GGA-PBE run on Fe₃CoB₄ in Pm, -0.75% biaxial strain in the (001) plane finished: length of lattice vector a = 3.941 Å, length of lattice vector b = 2.948 Å, c-axis lattice parameter = 5.416 Å, mass density = 7.118 g/cm³, ⟨d_NN⟩ = 1.952 Å, minimum first-shell coordination distance d_min of Co = 2.095 Å
GGA-PBE run on Rb₃K₃Au₂O₂ in P4̄m2, -2.4% uniaxial strain along [110] finished: length of lattice vector a = 5.444 Å, c-axis lattice parameter = 10.96 Å, mass density = 4.089 g/cm³, ⟨d_NN⟩ = 2.924 Å, minimum first-shell coordination distance d_min of K = 2.654 Å, longest K–X distance (X = first-shell neighbor) = 2.722 Å
GGA-PBE run on Ga4N2PAs in P3m1, +1.5% uniaxial strain along [0001] finished: length of lattice vector a = 3.585 Å, c-axis lattice parameter = 12.10 Å, mass density = 5.091 g/cm³, ⟨d_NN⟩ = 2.139 Å, minimum first-shell coordination distance d_min of N = 1.987 Å, longest N–X distance (X = first-shell neighbor) = 2.143 Å
GGA-PBE run on Li₃Al₃N₂F₆ in P4̄m2, at 8 GPa finished: length of lattice vector a = 3.870 Å, c-axis lattice parameter = 8.174 Å, mass density = 3.307 g/cm³, ⟨d_NN⟩ = 1.885 Å, average distance from the Li site to its 4 nearest neighbors = 1.948 Å
GGA-PBE run on Pd₃Ni₃Mn₂N₂ in P4mm, -0.8% uniaxial strain along [001] finished: length of lattice vector a = 4.015 Å, c-axis lattice parameter = 7.848 Å, mass density = 8.312 g/cm³, ⟨d_NN⟩ = 2.099 Å, minimum first-shell coordination distance d_min of N = 1.821 Å, longest N–X distance (X = first-shell neighbor) = 2.115 Å
GGA-PBEsol run on CaTiCd₄Sb₄ in P2/m finished: length of lattice vector a = 7.195 Å, length of lattice vector b = 4.720 Å, c-axis lattice parameter = 7.630 Å, mass density = 6.567 g/cm³, ⟨d_NN⟩ = 2.893 Å, β (conventional cell) = 90.63 degrees
PBE+U run on Cs₃Mn₂NiF₉ in R3̄m finished: length of lattice vector a = 6.387 Å, c-axis lattice parameter = 23.34 Å
r²SCAN run on Ta₄WTiC₆ in C2/m, +2.4% biaxial strain in the (100) plane finished: length of lattice vector a = 5.360 Å, length of lattice vector b = 9.621 Å, c-axis lattice parameter = 5.555 Å, mass density = 12.69 g/cm³, ⟨d_NN⟩ = 2.222 Å, minimum first-shell coordination distance d_min of W = 2.233 Å
r²SCAN run on WMo in Cmme finished: length of lattice vector a = 3.160 Å, length of lattice vector b = 4.480 Å, c-axis lattice parameter = 8.949 Å, mass density = 14.67 g/cm³, ⟨d_NN⟩ = 2.736 Å, minimum first-shell coordination distance d_min of Mo = 2.732 Å
GGA-PBEsol run on CoAg3 in Pmm2, +3% uniaxial strain along [100] finished: length of lattice vector a = 2.811 Å, length of lattice vector b = 4.556 Å, c-axis lattice parameter = 4.798 Å, mass density = 10.34 g/cm³, ⟨d_NN⟩ = 2.750 Å, minimum first-shell coordination distance d_min of Co = 2.768 Å
GGA-PBE run on InGaTe₂ in I222, -0.8% biaxial strain in the (001) plane finished: length of lattice vector a = 6.953 Å, length of lattice vector b = 8.329 Å, c-axis lattice parameter = 8.555 Å, mass density = 5.896 g/cm³, ⟨d_NN⟩ = 2.902 Å, minimum first-shell coordination distance d_min of Te = 2.690 Å
GGA-PBE run on GaAlAs₂ in C222 finished: length of lattice vector a = 5.739 Å, length of lattice vector b = 17.23 Å, c-axis lattice parameter = 5.741 Å, mass density = 4.327 g/cm³, ⟨d_NN⟩ = 2.483 Å
r²SCAN run on Sc₂AlP₃ in P6̄m2, at 5 GPa finished: length of lattice vector a = 3.621 Å, c-axis lattice parameter = 9.251 Å, mass density = 3.316 g/cm³, ⟨d_NN⟩ = 2.584 Å
r²SCAN run on Nb4AlC3 in P63/mmc, -0.75% biaxial strain in the (11-20) plane finished: length of lattice vector a = 3.128 Å, c-axis lattice parameter = 24.07 Å, mass density = 7.036 g/cm³, ⟨d_NN⟩ = 2.269 Å, minimum first-shell coordination distance d_min of Nb = 2.153 Å, longest Nb–X distance (X = first-shell neighbor) = 2.252 Å [measured: unstrained Nb4AlC3 (413 MAX phase, P63/mmc): density = 7 g/cm³; unstrained Nb4AlC3 (P63/mmc): a = 3.13, c = 24.12 Å]
PBE+D3(BJ) run on WVS₃Se in P3m1, -0.8% biaxial strain in the (0001) plane finished: length of lattice vector a = 3.152 Å, c-axis lattice parameter = 12.14 Å, mass density = 6.519 g/cm³, ⟨d_NN⟩ = 2.388 Å, minimum first-shell coordination distance d_min of W = 2.406 Å, longest W–X distance (X = first-shell neighbor) = 2.408 Å
GGA-PBEsol run on LaCuOS in P4/nmm, +1.5% uniaxial strain along [110] finished: length of lattice vector a = 3.958 Å, c-axis lattice parameter = 8.331 Å, mass density = 6.377 g/cm³, ⟨d_NN⟩ = 2.363 Å, minimum first-shell coordination distance d_min of S = 2.384 Å, longest S–X distance (X = first-shell neighbor) = 2.384 Å [measured: unstrained LaCuOS (P4/nmm): a = 3.994, c = 8.521 Å; unstrained LaCuOS (P4/nmm): density = 6.14 g/cm³ (measured density)]
rev-vdW-DF2 run on FeNbS₄ in P6̄m2, +3% biaxial strain in the (0001) plane finished: length of lattice vector a = 3.343 Å, c-axis lattice parameter = 11.40 Å, mass density = 4.170 g/cm³, ⟨d_NN⟩ = 2.398 Å, minimum first-shell coordination distance d_min of S = 2.315 Å, longest S–X distance (X = first-shell neighbor) = 2.481 Å
GGA-PBEsol run on LiBiZr₂O₆ in C2/m finished: length of lattice vector a = 17.11 Å, length of lattice vector b = 3.702 Å, c-axis lattice parameter = 11.27 Å, mass density = 5.824 g/cm³, ⟨d_NN⟩ = 2.004 Å, β (conventional cell) = 127.8 degrees
GGA-PBEsol run on Ag₆Cu₆Sn₃Sb in Pmm2, -1.5% biaxial strain in the (001) plane finished: length of lattice vector a = 4.444 Å, length of lattice vector b = 5.696 Å, c-axis lattice parameter = 10.22 Å, mass density = 9.672 g/cm³, ⟨d_NN⟩ = 2.738 Å, minimum first-shell coordination distance d_min of Ag = 2.688 Å
GGA-PBE run on Ba2BiTaO6 in Pmm2, +3% biaxial strain in the (100) plane finished: length of lattice vector a = 4.030 Å, length of lattice vector b = 8.282 Å, c-axis lattice parameter = 5.741 Å, mass density = 6.592 g/cm³, ⟨d_NN⟩ = 2.143 Å, minimum first-shell coordination distance d_min of Bi = 2.202 Å
GGA-PBEsol run on TaTiSi₂ in Cmmm finished: length of lattice vector a = 3.539 Å, length of lattice vector b = 4.493 Å, c-axis lattice parameter = 7.497 Å, mass density = 7.941 g/cm³, ⟨d_NN⟩ = 2.559 Å, minimum first-shell coordination distance d_min of Ti = 2.541 Å
r²SCAN run on SnSSe in C2, I212121 order finished: length of lattice vector a = 8.511 Å, length of lattice vector b = 10.18 Å, c-axis lattice parameter = 5.929 Å, mass density = 4.137 g/cm³, ⟨d_NN⟩ = 2.459 Å
GGA-PBEsol run on 51R-SiC in R3m finished: length of lattice vector a = 3.078 Å, c-axis lattice parameter = 128.4 Å, mass density = 3.223 g/cm³, ⟨d_NN⟩ = 1.885 Å, minimum first-shell coordination distance d_min of Si = 1.884 Å, longest Si–X distance (X = first-shell neighbor) = 1.893 Å [measured: a = 3.08, c = 129 Å (51R), density = 3.218 g/cm³ (51R, 300 K)]
GGA-PBEsol run on MgCeLuGe₂ in Cmmm finished: length of lattice vector a = 10.04 Å, length of lattice vector b = 10.29 Å, c-axis lattice parameter = 4.212 Å, mass density = 7.400 g/cm³, ⟨d_NN⟩ = 2.750 Å
GGA-PBEsol run on MgZnSe₂ in R3̄m finished: length of lattice vector a = 3.792 Å, c-axis lattice parameter = 18.59 Å, mass density = 5.330 g/cm³, ⟨d_NN⟩ = 2.663 Å
r²SCAN run on YSc₄N₅ in C2/m finished: length of lattice vector a = 10.77 Å, length of lattice vector b = 3.246 Å, c-axis lattice parameter = 7.967 Å, mass density = 4.639 g/cm³, ⟨d_NN⟩ = 2.236 Å, β (conventional cell) = 119.5 degrees
GGA-PBEsol run on Nb₄VC₂N₃ in Cm, -1% biaxial strain in the (001) plane finished: length of lattice vector a = 10.14 Å, length of lattice vector b = 3.055 Å, c-axis lattice parameter = 7.565 Å, mass density = 7.933 g/cm³, ⟨d_NN⟩ = 2.118 Å, minimum first-shell coordination distance d_min of V = 2.026 Å
GGA-PBE run on HfTiNbN₃ in P3m1 finished: length of lattice vector a = 3.123 Å, c-axis lattice parameter = 7.615 Å, mass density = 9.329 g/cm³, ⟨d_NN⟩ = 2.184 Å
PBE+U run on rhodochrosite (MnCO3) in R-3c finished: length of lattice vector a = 4.839 Å, c-axis lattice parameter = 15.88 Å [measured: a = 4.768, c = 15.635 Å (rhodochrosite, single crystal, X-ray diffraction)]
PBE+U run on BaCuMnF₆ in P3̄1c finished: length of lattice vector a = 5.566 Å, c-axis lattice parameter = 11.08 Å
GGA-PBEsol run on FePdAs₂Se₂ in P2₁ finished: length of lattice vector a = 5.844 Å, length of lattice vector b = 5.839 Å, c-axis lattice parameter = 5.860 Å, mass density = 7.808 g/cm³, ⟨d_NN⟩ = 2.352 Å, β (conventional cell) = 90.56 degrees
GGA-PBE run on Pr2Co9Ge3 in C2/c finished: length of lattice vector a = 12.83 Å, length of lattice vector b = 7.277 Å, c-axis lattice parameter = 9.633 Å, β (conventional cell) = 116.2 degrees